First-principles data

[r2SCAN+D4] ZnCu4(110) surface (I4/m), d_slab = 8.2 Å: work function = 4.2 eV
[PBEsol] ordered Si0.5Sn0.5(010) surface (Cm), 8.4-Å-thick slab passivated with hydrogen: distance between the film's outermost nuclei other than H = 6.521 Å, shortest distance between two atoms other than H = 2.337 Å
[HSE06@PBE] SnZnO3(100) surface (C2/m), d_slab = 12.6 Å: ionization potential = 7.6 eV
[PBE0] ordered In0.5Ga0.5S (P-6m2): calculated widest gap near the Fermi level = 2.641 eV, calculated gap between filled and empty levels = 2.641 eV
[PBE0@PBE] AlGaO3(11-20) surface (R-3), d_slab = 4.9 Å: calculated smallest direct gap = 4.415 eV [lab value: AlGaO3 (alloy, R-3c): band gap 6.45 eV (film, XPS energy-loss onset)]
[PBEsol] ordered GeS0.2Te0.8(010) surface (Cm), d_slab = 8.2 Å: ionization potential = 4.7 eV
[PBE] AlYO3 (R32): mean electron mass = 0.48 electron masses
[PET-OMAD-S (machine-learned potential)] zinc blende AlP(110) surface, d_slab = 7.7 Å: surface energy = 1.0 J/m²
[PBEsol] Zr2HfN3(001) surface (Immm), d_slab = 14.4 Å: surface energy = 2.8 J/m²
[PBE] ZnMn2Cd3O6 (Cm): largest spin moment on one atom = 4.259 μB, energy of mixing from CdZnO2 and CdMnO2 in the Cm structure = -3.151 meV/atom
[PET-MAD-S 1.6 (machine-learned potential)] GeBiSbTe4 (R3m), V_{Sb}^0, 28-atom cell, μ_i = μ_i(pure element) (remark: doubtful: it includes the strain energy of another functional's geometry): defect formation energy = 1.2 eV
[PBE] Ir2Si3 (P-3m1), Al substituting for Si (6-fold site), 1 in 18: lattice constant a = 4.061 Å, lattice constant c = 5.204 Å, mean distance from the doped site to its 6 nearest neighbours = 2.567 Å, change in volume per atom = 0.175 %